Simulation summary

As measured, ZnSiP2 (I-42d) has a band gap of 2.13 eV (chalcopyrite, 300 K, pseudodirect, undoped). r2SCAN predicts that chalcopyrite zinc silicon diphosphide has a calculated widest band gap in the vicinity of the Fermi level of 1.599 eV and a calculated energy of the lowest unoccupied state relative to the highest occupied state of 1.599 eV. PBEsol predicts that Cd(Al) (next to 4 P) in Al₂AsGa₂P₃ (Amm2) (12.5% Cd) has a calculated widest band gap in the vicinity of the Fermi level of 1.085 eV and a calculated energy of the lowest unoccupied state relative to the highest occupied state of 0.000 eV. HSE06@PBE gives GeO₈Si₃ (P1) a calculated widest band gap in the vicinity of the Fermi level of 6.713 eV and a calculated energy of the lowest unoccupied state relative to the highest occupied state of 6.713 eV. PBEsol gives V substituting for Zr (8-fold site) in Zr3GeO8 (I-42m) (1 in 6) a calculated widest band gap in the vicinity of the Fermi level of 1.119 eV and a calculated energy of the lowest unoccupied state relative to the highest occupied state of 0.561 eV. As measured, Si0.5Ge0.5 (alloy, amorphous) has an optical gap of 1.43 eV (film, hydrogenated a-Si,Ge:H, about 50 at.% Ge, magnetron sputtered, Tauc plot). r2SCAN gives SiGe (P63mc) a calculated widest band gap in the vicinity of the Fermi level of 0.609 eV and a calculated energy of the lowest unoccupied state relative to the highest occupied state of 0.609 eV. In the lab, Al0.75Ga0.25N (alloy, wurtzite, P63mc) shows a band gap of 5.25 eV (film, 300 K, deep-UV photoluminescence). PBEsol predicts that neutral V(N) in Al₃GaN₄ (P4̄3m) (32-atom cell) has a calculated widest band gap in the vicinity of the Fermi level of 2.468 eV and a calculated energy of the lowest unoccupied state relative to the highest occupied state of 0.000 eV. When InAs (F-43m) is measured, the band gap is 0.35 eV (cubic, 293 K). HSEsol predicts that indium monoarsenide (remark: doubtful: the run may have ended in a false, metastable or unconverged electronic or spin state) has a calculated widest band gap in the vicinity of the Fermi level of 0.242 eV and a calculated energy of the lowest unoccupied state relative to the highest occupied state of 0.242 eV. AM05 predicts that As₂B₃Sb (P3m1) has a calculated widest band gap in the vicinity of the Fermi level of 0.813 eV and a calculated energy of the lowest unoccupied state relative to the highest occupied state of 0.813 eV. PBEsol gives Ga(Si) in gamma-dinickel orthosilicate (12.5% Ga) a calculated widest band gap in the vicinity of the Fermi level of 0.604 eV. PBE0 predicts that N(O) (site 1 of 2) in HfO₈Si₂Zr (I4̄) (1 in 16) (remark: doubtful) has a calculated widest band gap in the vicinity of the Fermi level of 3.704 eV. PBE gives neutral W(Te) (site 2 of 3) in MoSTe₃W (P3m1) (24-atom cell) a calculated widest band gap in the vicinity of the Fermi level of 0.279 eV and a calculated energy of the lowest unoccupied state relative to the highest occupied state of 0.000 eV. HSEsol gives Sr2HfZrO6 (I4/m) a calculated widest band gap in the vicinity of the Fermi level of 5.292 eV and a calculated energy of the lowest unoccupied state relative to the highest occupied state of 5.292 eV. rev-vdW-DF2 gives GeMg₂N₄Si (Pc) a calculated widest band gap in the vicinity of the Fermi level of 3.427 eV and a calculated energy of the lowest unoccupied state relative to the highest occupied state of 3.427 eV. r²SCANh gives P(S) (site 2 of 2) in AgIn₃Na₂S₆ (C2/m) (1 in 18) a calculated widest band gap in the vicinity of the Fermi level of 1.212 eV and a calculated energy of the lowest unoccupied state relative to the highest occupied state of 0.000 eV. LDA predicts that Al₄As₅Ga₄P₃ (Pm) has a calculated widest band gap in the vicinity of the Fermi level of 1.044 eV and a calculated energy of the lowest unoccupied state relative to the highest occupied state of 1.044 eV. HSE06 gives Cu(Zr) in hafnium zirconate (P4̄m2) (1 in 4) a calculated widest band gap in the vicinity of the Fermi level of 3.797 eV, a calculated energy of the lowest unoccupied state relative to the highest occupied state of 1.113 eV, a total magnetization of the cell of 1 μ_B and a maximum local spin moment of 0.325 μ_B.